Computed values

ε-Fe₂N (0001) surface, top layer half a layer of N, then 3 Fe
functional: r2SCAN meta-GGA
outward displacement of the outermost N atoms relative to the slab centre: -0.27 Å

CsCuS₄ (010) surface in P2₁2₁2₁, orthorhombic, top layer S, then S (out of CsS), Cs (out of CsS) and CuS, from the bulk band edges
functional: HSE06 hybrid DFT
E_vac − E_VBM: 5.63 eV

Ga₃Al₂P₃S₃ in Pmm2, orthorhombic, Vac_Ga, Wyckoff site 1a, x = 0, y = 0, z = 0
functional: r2SCAN with HSE06 band edges
emission linewidth at 300 K for hole capture by the 0 charge state: 0.35 eV

alpha-Al₂O₃, Zn_Al-C_Al pair
functional: r2SCAN meta-GGA
remark: C_Al–Zn_Al(-3) has rearranged away from the named sites; the host may rearrange around C_Al–Zn_Al(-3)
(3−/2−) CTL above the VBM: 5.11 eV

ZrO₂, diffusion of O-site Cl via O vacancies, monoclinic, q = +3
functional: HSE06 hybrid DFT
remark: this method missed its lab check
migration energy barrier E_m within the (1 0 0) plane: 1.96 eV

CdGeAsP in Cc, monoclinic, Hᵢ, optimal growth conditions for forming the defect
functional: r2SCAN with HSE06 band edges
remark: further charges may be stable
formation energy ΔE_f with the Fermi level at the center of the bandgap: 1.37 eV

Y₃O₄Br in Cmcm, orthorhombic, Br_O, Wyckoff 4c, x = 0, y = 0.57, z = 0.25
functional: r2SCAN with HSE06 band edges
remark: further charges may be stable
(0/+) CTL above the VBM: 4.82 eV
(0/+) CTL below the CBM: 0.96 eV
(−/0) CTL above the VBM: 5.32 eV
(−/0) CTL below the CBM: 0.46 eV

GeSb₂Te₄ in R3m, rhombohedral, Vac_Sb, Wyckoff site 3a, x = 0, y = 0, z = 0.57
functional: r2SCAN+rVV10 with HSE06 band edges
remark: Its formation energy is below zero at every Fermi level, so either the crystal takes up this defect in bulk, or a competing phase that would limit it isn't listed
(−/0) CTL above the VBM: 0.00 eV
(−/0) CTL below the CBM: 0.40 eV
(2−/−) CTL above the VBM: 0.00 eV
(2−/−) CTL below the CBM: 0.40 eV
(3−/2−) CTL above the VBM: 0.01 eV
(3−/2−) CTL below the CBM: 0.39 eV

CuAu-I ordered InGaAs2 in P-4m2, Mg on Ga's site
functional: HSE06 hybrid DFT
(−/0) CTL above the VBM: 0.02 eV
(−/0) CTL below the CBM: 0.68 eV

Na₃CoO₃ (001) surface in P1̄, triclinic, top layer Na, then O
functional: r2SCAN+U
occupied surface-state energy referenced to the valence band top: 0.16 eV
directionally averaged tensile surface stress: -0.1 N/m

NaCl-type SrSe (100) surface, top layer SrSe, then SrSe, from the bulk band edges
functional: HSE06 hybrid DFT
EA: 2.03 eV
experiment: SrSe (Fm-3m): electron affinity = 1.77 eV (temperature dependence of conductivity and thermionic emission)

α-quartz GeO₂, N_O-Al_Ge pair
functional: HSE06 hybrid DFT
remark: shallow levels aren't counted
lowest stable charge state: -2 e

Ca4Bi2O9 in P-3c1, neutral O vacancy, site 12g at 0.04 0.34 0.91, O-rich
functional: r2SCAN meta-GGA
defect formation energy: 2.02 eV

Sc₃Sb₂Se (010) surface in Immm, orthorhombic, top layer Sc₃Sb₂Se, then Sc₃Sb₂Se
functional: r2SCAN meta-GGA
γ_surf: 0.54 J/m²

AlB2-type ScB₂, Mn in dilute solid solution
functional: r2SCAN meta-GGA
remark: it replaces Sc; with a chemical potential of -2.66 eV for the replaced atom
solution energy relative to the elemental solute: -0.70 eV

antifluorite K₂Te (110) surface, top layer half a layer of K₂Te, then K₂Te, from the bulk band edges
functional: HSE06 hybrid DFT
E_vac − E_VBM: 4.61 eV

TlSbP₂S₆ in P2₁, monoclinic, Vac_S, Wyckoff site 2a, x = 0.09, y = 0.7, z = 0.23
functional: r2SCAN+rVV10 with HSE06 band edges
luminescence band width at 300 K for capture of an electron by the defect with charge +1: 0.51 eV

MoₓW₁₋ₓSe₂ (x = 0.25) in P6₃/mmc, hexagonal, random solid solution
functional: HSE06 hybrid DFT
E_c(K) − E_VBM: 1.67 eV

C6H4Cl3CsN2O3 in P21/m, (010) surface, ending in O over H
functional: r2SCAN+rVV10
directionally averaged tensile surface stress: -0.1 N/m

Zn₂MnTa₂O₈ (010) surface in C2/c, monoclinic, top layer 4 O, then 2 O
functional: r2SCAN+U
m_loc of the uppermost Mn sites: 4.08 μ_B

AgSb₂F₁₂ (001) surface in P1̄, triclinic, top layer F, then F and SbF, from the bulk band edges
functional: r2SCAN+rVV10
remark: The electron affinity lies outside the usual range, so it may be wrong
EA: 9.16 eV

BaGeOF4 in Pbcm, F on O's site
functional: r2SCAN with HSE06 band edges
(−/+) CTL above the VBM: 4.41 eV
(−/+) CTL below the CBM: 1.87 eV

ZnAl₂O₄ spinel, diffusion of interstitial Zn, ion charge: 2, path: the easiest
functional: r2SCAN on a learned potential's paths
activation energy for migration: 0.31 eV

Ca₃Ge₂P₄ in P2₁/c, monoclinic, Vac_Ge, atomic position 4e: 0.21, 0.63, 0.03
functional: r2SCAN with HSE06 band edges
(0/2+) CTL above the VBM: 0.58 eV
(0/2+) CTL below the CBM: 0.79 eV